First-principles data

| Crystal | Space group | System | Functional | Remark | Result | experiment |
|---|---|---|---|---|---|---|
| magnesium zinc mercury telluride MgZn$_2$Hg$_2$Te$_5$ | Imm2 | - | DFT-LDA | - | volume 31.0 Å³/atom | - |
| Mn2InGa | P4/mmm | - | PET-OMat-S (machine-learned potential) | - | volume 15.4 Å³/atom | - |
| CrRh$_4$ intermetallic | I4/m | under uniaxial strain of +0.5% in the [100] direction | SevenNet-0 (machine-learned potential) | without LO-TO splitting | highest zone-center phonon frequency 201 cm-1 | - |
| TiZnSb | P4/nmm | - | DFT (PBEsol) | - | computed band gap 0.00 eV | - |
| Ga$_2$InNSbAs | Cm | - | HSEsol+SOC | - | computed band gap 0.00 eV | - |
| magnesium mercury zinc selenide MgHg$_2$ZnSe$_4$ | P-42m | - | PET-OMat-S (machine-learned potential) | - | elastic constant C44 24.81 GPa; Poisson's ratio (Hill average) 0.330; longitudinal speed of sound in a polycrystal 3.367 km/s; transverse speed of sound in a polycrystal 1.694 km/s; elastic Debye temperature 186.5 K | - |
| RbCs2K2F5 | C2/m | - | r2SCAN meta-GGA | - | density 3.826 g/cm³; mean distance to the nearest neighbour 2.733 Å; lattice constant a 13.29 Å; lattice constant b 4.003 Å; lattice constant c 9.833 Å; β of the conventional cell 119.5 ° | - |
| wurtzite GaP | P6$_3$mc | -2.25% biaxial strain in (11-20), no Poisson relaxation | HSE06 hybrid DFT | - | computed band gap 1.86 eV | GaP (P63mc): band gap 2.19 eV (nanostructure, film, 10 K, photoluminescence excitation) |
| strontium titanium oxide Sr$_6$TiO$_8$ | Fm-3m | - | DFT (PBEsol) | - | bulk modulus 98 GPa | - |
| Fr3LuF6 | I4/m | - | r2SCAN meta-GGA | - | formation energy -3.50 eV/atom | - |
| AlPS$_4$ | P222 | - | PET-OMAD-S+D3(BJ) (machine-learned potential) | doubtful: it relaxed to a cell whose proportions differ from the given one's by over 8% | formation energy -0.63 eV/atom | - |
| 9R-BaRuO3 | R-3m | - | DFT-LDA | - | density of states within about 0.4 eV of the Fermi level 0.606 states/eV per atom | - |
| Ba$_5$Bi$_2$OTe | P4/mmm | - | DFT (PBEsol) | - | mean electron effective mass 0.16 m_e | - |
| GaAl$_3$As$_3$Sb | P3m1 | - | SevenNet-0+D3(BJ) (machine-learned potential) | - | volume 24.3 Å³/atom | - |
| cesium rubidium magnesium bromide CsRb$_2$MgBr$_5$ | Immm | (100) in-plane biaxial strain of +0.75% | r2SCAN meta-GGA | - | lattice constant a 5.260 Å; lattice constant b 8.001 Å; lattice constant c 16.14 Å; density 3.557 g/cm³; mean distance to the nearest neighbour 2.979 Å; shortest distance from Cs to its first shell of neighbours 3.887 Å | - |
| AlZn intermetallic | I4$_1$/amd | - | r2SCAN meta-GGA | - | density 4.996 g/cm³; mean distance to the nearest neighbour 2.786 Å; lattice constant a 3.941 Å; lattice constant c 7.907 Å; mean distance from the Zn site to its 12 nearest neighbours 2.790 Å | - |
| Sr$_2$SeF$_2$ | I4/mmm | - | r2SCAN meta-GGA | without LO-TO splitting | highest zone-center phonon frequency 320 cm-1 | - |
| C54 TiSi2 | Fddd | - | r2SCAN meta-GGA | - | density of states within about 0.2 eV of the Fermi level 0.345 states/eV per atom; Drude plasma energy (mean over directions) 5.337 eV; resistivity times mean free path, ρλ (mean over directions) 12.01 10⁻¹⁶ Ω m² | plasma energy 4.2 eV (Drude fit to optical constants) |
| TaO | R-3m | at 8 GPa | HSE06 hybrid DFT | - | lowest optical phonon at the zone centre (negative if imaginary) 228.4 cm⁻¹ | - |
| VIr intermetallic | I4$_1$/amd | at the lattice parameters of TaIr | r2SCAN meta-GGA | - | resistivity times mean free path, ρλ (in the basal plane) 10.48 10⁻¹⁶ Ω m²; resistivity times mean free path, ρλ (along c) 11.07 10⁻¹⁶ Ω m² | - |
| Ag2ZnSnS4 | I-42m | +1% biaxial strain in the (110) plane, other dimensions held | PET-OMAD-S (machine-learned potential) | - | energy relative to the unstrained cell 2.024 meV/atom; mean in-plane stress, positive in tension 1.406 GPa | - |
| Cd$_2$Y intermetallic | Fd-3m | at the lattice parameters of Mg$_2$Y | r2SCAN meta-GGA | - | electron-phonon coupling constant λ 0.663; electrons' mean free path at 300 K 2.981 nm | - |
| molybdenum ruthenium iridium oxide MoRuIrO$_6$ | P3m1 | +1% biaxial strain in (0001), no Poisson relaxation | DFT (PBEsol) | - | computed band gap 0.00 eV | - |
| zirconium sulfide Zr$_2$S | P6$_3$/mmc | - | HSEsol | - | density of states within about 0.2 eV of the Fermi level 0.310 states/eV per atom | - |